DFT results

trigonal Sr3Ta2ZrO9 in #164 | revTPSS | density of states within about 0.4 eV of the Fermi level 0.208 states/eV per atom
tetragonal carbon disulphide in #136 | rVV10 | volume 25 Å³/atom
pyrochlore Lu2V2O7 in Fd-3m, at 4 GPa | r²SCAN | computed band gap 0.0 eV
SrSnO3 in P4/mbm, on the lattice of CaSnO3 | HSE | computed band gap 4.0 eV [experimental value: unstrained SrSnO3 (Pnma): band gap = 3.88 eV (powder, optical absorption edge)]